First-principles data

In the lab, ZnS (F-43m) shows a longitudinal speed of sound of 5.4 km/s (from the elastic moduli and density), a transverse speed of sound of 2.56 km/s (sphalerite) and a Debye temperature of 315 K (zincblende).
Q: What does SevenNet-0 (machine-learned potential) give for zinc-blende ZnS?
A: The polycrystalline longitudinal sound velocity is 5.334 km/s, the polycrystalline transverse sound velocity is 2.816 km/s and the Debye temperature from elastic wave velocities is 343.9 K.

Task: estimate the SevenNet-l3i5 (machine-learned potential) result for InGa$_5$Al$_2$P$_8$ (space group I$\bar{4}$).
Answer: polycrystalline longitudinal sound velocity 5.787 km/s, polycrystalline transverse sound velocity 3.235 km/s and Debye temperature from elastic wave velocities 385.8 K

Task: estimate the PBEsol result for GaAl$_3$PSb$_3$ (space group Cm).
Answer: polycrystalline longitudinal sound velocity 4.903 km/s, polycrystalline transverse sound velocity 2.757 km/s and Debye temperature from elastic wave velocities 305.6 K

Q: What does PBE give for Cu$_3$VSeS$_3$ (space group R3m)?
A: The polycrystalline longitudinal sound velocity is 4.160 km/s, the polycrystalline transverse sound velocity is 2.398 km/s and the Debye temperature from elastic wave velocities is 289.1 K.

Task: estimate the PBEsol result for Mg$_2$BiSb$_3$O$_{12}$ (space group Cmm2).
Answer: polycrystalline longitudinal sound velocity 6.557 km/s, polycrystalline transverse sound velocity 3.660 km/s and Debye temperature from elastic wave velocities 534.6 K

Experiment gives Si (Fd-3m) a longitudinal speed of sound of 8.929 km/s (298 K, quasi-isotropic), a transverse speed of sound of 5.34 km/s and a Debye temperature of 630 K (approximate, rounded value).
Q: What does MACE-MPA-0 (machine-learned potential) give for diamond cubic Si (space group Fd-3m)?
A: The polycrystalline longitudinal sound velocity is 8.157 km/s, the polycrystalline transverse sound velocity is 4.639 km/s and the Debye temperature from elastic wave velocities is 561.6 K.

Task: estimate the PBE result for elpasolite K$_2$LiAlF$_6$.
Answer: polycrystalline longitudinal sound velocity 5.152 km/s, polycrystalline transverse sound velocity 2.764 km/s and Debye temperature from elastic wave velocities 394.0 K

Task: estimate the SevenNet-0+D3(BJ) (machine-learned potential) result for Al$_3$GaB$_2$P$_6$ (space group Pm).
Answer: polycrystalline longitudinal sound velocity 7.103 km/s, polycrystalline transverse sound velocity 3.483 km/s and Debye temperature from elastic wave velocities 453.2 K

As measured, BaSnO3 (Pm-3m) has a longitudinal speed of sound of 6.373 km/s (polycrystal, 95% dense, ultrasonic pulse-echo), a transverse speed of sound of 3.814 km/s (cubic, ceramic, ultrasonic pulse-echo) and a Debye temperature of 522 K (cubic, ceramic, from elastic constants, about 95% dense, ultrasonic pulse-echo).
Task: estimate the SevenNet-0 (machine-learned potential) result for cubic BaSnO3 (space group Pm-3m).
Answer: polycrystalline longitudinal sound velocity 5.953 km/s, polycrystalline transverse sound velocity 3.441 km/s and Debye temperature from elastic wave velocities 464.4 K

Task: estimate the PET-OMat-S (machine-learned potential) result for Al2Ga2PAs2Sb (space group P2).
Answer: polycrystalline longitudinal sound velocity 5.125 km/s, polycrystalline transverse sound velocity 2.972 km/s and Debye temperature from elastic wave velocities 338.3 K

Task: estimate the MACE-MPA-0+D3(BJ) (machine-learned potential) result for In8AlGaSb10 (space group Cm).
Answer: polycrystalline longitudinal sound velocity 3.592 km/s, polycrystalline transverse sound velocity 1.829 km/s and Debye temperature from elastic wave velocities 189.4 K

Task: estimate the PBEsol result for NaCl-type CaTe.
Answer: polycrystalline longitudinal sound velocity 4.088 km/s, polycrystalline transverse sound velocity 2.386 km/s and Debye temperature from elastic wave velocities 250.2 K

Q: What does PBE give for Cs₂LaYZn₂Te₆ (space group #12)?
A: The polycrystalline longitudinal sound velocity is 2.325 km/s, the polycrystalline transverse sound velocity is 1.241 km/s and the Debye temperature from elastic wave velocities is 121.7 K.

Task: estimate the LDA result for CsSbO$_3$ (space group Pm$\bar{3}$m).
Answer: polycrystalline longitudinal sound velocity 6.065 km/s, polycrystalline transverse sound velocity 3.651 km/s and Debye temperature from elastic wave velocities 503.9 K

Task: estimate the PBEsol result for Mg$_2$Si$_2$As$_3$P (space group C2).
Answer: polycrystalline longitudinal sound velocity 5.573 km/s, polycrystalline transverse sound velocity 2.915 km/s and Debye temperature from elastic wave velocities 343.3 K

Task: estimate the PET-OMAD-S (machine-learned potential) result for Ga$_7$As$_3$PSb$_3$ (space group P1).
Answer: polycrystalline longitudinal sound velocity 4.420 km/s, polycrystalline transverse sound velocity 2.544 km/s and Debye temperature from elastic wave velocities 289.4 K

Measurements on CdO (cubic, Fm-3m) find a Debye temperature of 415 K.
Q: What does SevenNet-l3i5 (machine-learned potential) give for CdO (space group F-43m)?
A: The polycrystalline longitudinal sound velocity is 4.509 km/s, the polycrystalline transverse sound velocity is 1.785 km/s and the Debye temperature from elastic wave velocities is 233.6 K.

Q: What does PET-OMat-S (machine-learned potential) give for InGa$_5$Al$_2$P$_6$Sb$_2$ (space group Fmm2)?
A: The polycrystalline longitudinal sound velocity is 5.255 km/s, the polycrystalline transverse sound velocity is 3.018 km/s and the Debye temperature from elastic wave velocities is 348.0 K.